Computed values

Ir$_{2}$NiSi$_{2}$ (P3m1) | DFT (LDA) | D(E) averaged from about 0.2 eV below to about 0.2 eV above E$_{F}$: 0.707 states/eV per atom
AtIBr$_{2}$ (Cmc2$_{1}$) | HSE06+D3(BJ) (remark: doubtful: this method may have relaxed the cell to another structure than the given one) | electron band mass: 0.52 m0
ZrO2 (Pca21), -1.5% biaxial strain in the (010) plane | DFT-HSE06 | calculated band gap E$_{g}$: 5.6 eV; vs measured: ZrO2 (phase not stated): band gap 5.8 eV (gate oxide)
BaCaZnS$_{3}$ (Cmcm) | HSE12s | calculated band gap E$_{g}$: 3.2 eV
KF5 (I41/amd) | DFT-r2SCAN | calculated minimum direct band gap: 1.349 eV
NaCaLuH$_{6}$ (P$\bar{6}$) | DFT-HSE06 | formation energy from the elements: -0.6 eV/atom
Y$_{2}$Mn$_{3}$OsSi$_{4}$ (P$\bar{4}$m2) | PET-OMat-S (machine-learned potential) | VRH shear modulus G: 76.17 GPa | Hill-averaged Young's modulus: 192.8 GPa | elastic tensor component C$_{11}$: 214.2 GPa | elastic tensor component C$_{12}$: 100.2 GPa | elastic tensor component C$_{13}$: 95.59 GPa | elastic tensor component C$_{33}$: 223.4 GPa
AgCuZnSiSe$_{4}$ (I$\bar{4}$) | DFT-r2SCAN | electron band mass: 0.12 m0
ZrIrCuAl (F-43m) | DFT (LDA) | D(E) averaged from about 0.4 eV below to about 0.4 eV above E$_{F}$: 0.606 states/eV per atom
PtAu$_{4}$Zn$_{4}$ (I4/mmm) | vdW-DF3-opt2 | D(E) averaged from about 0.2 eV below to about 0.2 eV above E$_{F}$: 0.341 states/eV per atom
FeCo$_{3}$Pt (P2$_{1}$/m) | DFT-r2SCAN | formation energy from the elements: -0.1 eV/atom
RuCo$_{4}$Ni$_{3}$ (Pmm2) | DFT-r2SCAN | calculated band gap E$_{g}$: 0.0 eV
C$_{6}$H$_{2}$Br$_{2}$N$_{2}$O (P2$_{1}$2$_{1}$2$_{1}$), at a pressure of 1 GPa | r2SCAN+D3(BJ) | mean atomic volume: 13 Å³/atom; vs measured: C6H2Br2N2O (P212121) at ambient pressure: volume 13.87 Å³/atom (200 K, diffraction)
Li5CoSeO2 (P4/mmm) | DFT-PBEsol | VRH shear modulus G: 26.23 GPa | Hill-averaged Young's modulus: 67.59 GPa | elastic tensor component C$_{11}$: 90.76 GPa | elastic tensor component C$_{12}$: 16.82 GPa | elastic tensor component C$_{13}$: 38.53 GPa | elastic tensor component C$_{33}$: 125.7 GPa
ScCoZn (Imma) | DFT-PBEsol | D(E) averaged from about 0.2 eV below to about 0.2 eV above E$_{F}$: 0.705 states/eV per atom
Ga$_{2}$AlP$_{3}$ (Cm), at a pressure of 2 GPa | HSE06@PBE | calculated minimum direct band gap: 2.357 eV
Mn$_{3}$Sn (P6$_{3}$/mmc), sheared by +1.2% between the [0001] and [1$\bar{1}$00] axes | DFT-HSE06 | D(E) averaged from about 0.2 eV below to about 0.2 eV above E$_{F}$: 0.408 states/eV per atom | degree of spin polarisation around E$_{F}$: -29.06 % | maximum atom-resolved spin moment: 3.582 Bohr magnetons; vs measured: unstrained Mn3Sn (P63/mmc): ordered moment 3 μB (for Mn, by neutron diffraction)
gamma-Ge$_{3}$N$_{4}$ (Fd$\bar{3}$m), -0.8% isotropic strain within the (110) plane | mBJ (remark: doubtful) | hole effective mass (harmonic mean over directions): 0.987 m0
CCl$_{3}$F$_{3}$Si (C2/m), uniaxial strain ∥ [100]: +2.4%, transverse dimensions constant | rVV10 | electron band mass: 1.99 m0
HfTi$_{3}$Se$_{8}$ (C2/m), at a pressure of 1 GPa | DFT-PBEsol | mean atomic volume: 21 Å³/atom
B2 RuAl (Pm$\bar{3}$m), sheared by +4.5% between the [001] and [110] axes | DFT-r2SCAN | D(E) averaged from about 0.2 eV below to about 0.2 eV above E$_{F}$: 0.744 states/eV per atom | mean carrier speed at the Fermi energy: 5.826 10⁵ m/s | E(ε) − E(0): 11.59 meV/atom | tangential stress: 6.261 GPa
cubic Mn$_{3}$Ga (Fm$\bar{3}$m), +3% isotropic strain within the (111) plane | DFT-r2SCAN (remark: doubtful) | mean atomic volume: 15 Å³/atom
Sc$_{4}$Ag$_{2}$PdAl (R$\bar{3}$m) | DFT-PBEsol | formation energy from the elements: -0.5 eV/atom
AgGaSO (Pc), P1 order with 50% unlike pairs | DFT-PBEsol (remark: doubtful) | k (589 nm): 0.272